First-principles data

When Ta₂WN₃ (space group P6̄) (-2.25% uniaxial strain along [0001]) is calculated with GGA-PBE, the mean lateral strain ε_lat is 0.638 %. We ran GGA-PBEsol on Zn4Te3S (space group P-43m) and found that its volume per atom is 25.6 Å³/atom. We ran GGA-PBE on CsCl-type MgSc (started as Pmma) and found that its DOS near E_F (about ±0.4 eV) is 1.084 states/eV per atom and its energy relative to the CuPt-type phase is -48.70 meV per atom. We ran GGA-PBE on Li₂Fe₃TeO₈ (space group P6₃mc) and found that its volume per atom is 10.8 Å³/atom. When rock-salt NbC (space group Fm-3m) is calculated with GGA-PBEsol, the volume per atom is 11.0 Å³/atom. Experimentally, it has a volume of 11.16 Å³/atom (diffraction). When Al₂AsSb (space group P3m1) (-3% biaxial strain in the (0001) plane, other dimensions held) is calculated with B3PW91, the calculated E_g is 1.59 eV. We ran GGA-PBEsol on Cs₂Pb₂Br₃I₃ (space group Cmmm) (+1.5% biaxial strain in the (010) plane) and found that its largest Br–ligand distance in the first coordination shell is 3.037 Å and its perpendicular strain ε_⊥ along the (010) normal is -0.302 %. We ran PET-OMAD-S (machine-learned potential) on B₃V₃N₈ (space group P6̄) and found that its wavenumber of the lowest-lying optical phonon at the Brillouin zone centre (negative if imaginary) is 133.0 cm^-1. When WSe₂ (space group Pa3̄) is calculated with rev-vdW-DF2, the bulk modulus B is 129 GPa. Experiment gives WSe2 (P63/mmc) a bulk modulus of 72 GPa. We ran PBE+U on Mg₉Gd₂Os₄Zn₈ (space group I4̄2m) and found that its highest spin moment of any atom is 6.970 μ_B. When Be₂TaScSi₂ (space group P3̄m1) (at 4 GPa) is calculated with SevenNet-0 (machine-learned potential), the volume per atom is 13.1 Å³/atom. We ran GGA-PBE on gray Se and found that its crystallographic density D_x is 4.424 g/cc, its mean NN distance is 2.404 Å, its cell parameter along the c axis is 5.048 Å and its mean bond length between the Se site and its 2 nearest neighbours is 2.404 Å. In experiments on it, the density is 4.79 g/cm³ (hexagonal (metallic)) and a = 4.366, c = 4.954 Å (powder, X-ray diffraction reference card). When ScZrC₂ (space group R3̄m) is calculated with GGA-PBEsol, the DOS near E_F (about ±0.2 eV) is 0.466 states/eV per atom and the avg. Fermi velocity v_F is 5.726 10⁵ m/s. We ran GGA-PBEsol on NaIn₂ (space group I4/mmm) and found that its DOS near E_F (about ±0.2 eV) is 0.322 states/eV per atom and its avg. Fermi velocity v_F is 9.167 10⁵ m/s. When AgF2 (space group Fm-3m) is calculated with PBE+D3(BJ), the volume per atom is 13.2 Å³/atom. Experiment gives AgF2 (Pbca) a volume of 13.59 Å³/atom (diffraction). We ran LDA on Y₄InN₅ (space group Immm) and found that its calculated direct gap E_g,dir is 0.736 eV. When MnRhNiGe (space group F-43m) is calculated with GGA-PBEsol, the a is 5.890 Å, the crystallographic density D_x is 9.399 g/cc and the mean NN distance is 2.551 Å. We ran LDA on Ga₄As₃P (space group P4̄3m) and found that its volume per atom is 21.7 Å³/atom. When KAgBrI (space group R3m) (at 1 GPa) is calculated with GGA-PBE, the a is 4.526 Å, the cell parameter along the c axis is 21.75 Å, the crystallographic density D_x is 4.569 g/cc, the mean NN distance is 3.063 Å, the min. I–1NN distance is 2.987 Å and the largest I–ligand distance in the first coordination shell is 2.987 Å. We ran SevenNet-l3i5 (machine-learned potential) on Ag₃Ni₂In (space group P6̄m2) (-1% biaxial strain in the (0001) plane) and found that its elastic strain energy is 1.385 meV per atom and its mean in-plane stress (negative in compression) is -1.403 GPa. We ran SevenNet-l3i5 (machine-learned potential) on NaMgF3 (space group Pm-3m) and found that its G_H is 41.29 GPa, its Young's modulus E in the Hill approximation is 102.8 GPa, its c11 is 135.3 GPa, its c12 is 32.81 GPa, its c44 is 35.73 GPa and its Poisson's ratio (Voigt–Reuss–Hill average) is 0.244. Measurements on NaMgF3 (orthorhombic perovskite) find a shear modulus of 46.7 GPa (298 K, isotropic average). We ran GGA-PBEsol on K₁₀N₃I (space group P6̄m2) (+2.4% uniaxial strain along [0001]) and found that its mean lateral strain ε_lat is -0.402 %. When Ta₂NbN₃ (space group Imm2) (+1.2% biaxial strain in the (001) plane) is calculated with GGA-PBE, the DOS near E_F (about ±0.4 eV) is 0.126 states/eV per atom. When In₄PAs₂Sb (space group R3m) is calculated with GGA-PBE, the calculated E_g is 0.00 eV. We ran GGA-PBEsol on Bi₂CdO₄ (space group I4/mmm) (at 4 GPa) and found that its DOS near E_F (about ±0.2 eV) is 0.068 states/eV per atom. We ran GGA-PBEsol on Fe₂PtNi (space group Pmmm) and found that its crystallographic density D_x is 12.47 g/cc, its mean NN distance is 2.484 Å, its a is 2.613 Å, its cell length b is 3.611 Å, its cell parameter along the c axis is 5.157 Å and its mean bond length between the Ni site and its 12 nearest neighbours is 2.555 Å. We ran GGA-PBEsol on a freestanding sheet of Sn₂ZrSe₆ and found that its ionization potential is 5.85 eV. When HfCl₄ (space group P2/c) is calculated with GLLB-SC (remark: doubtful), the hole effective mass (harmonic mean over directions) is 1.794 m_0. When a freestanding sheet of Mo₂Zr₂Se₃Te₅ is calculated with GGA-PBEsol, the calculated E_g is 0.00 eV. We ran LDA on CdZn₃SSe₃ (space group R3m) (+2% uniaxial strain along [1-100], other dimensions held) and found that its CBM effective mass is 0.09 m_0. We ran AM05 on a freestanding sheet of MnCrS₂Br₂ and found that its magnetic moment is 1.15 Bohr magnetons per atom. We ran r²SCAN on Ba₃Ca₃GaBiO₂ (space group P4̄m2) and found that its volume per atom is 27.1 Å³/atom.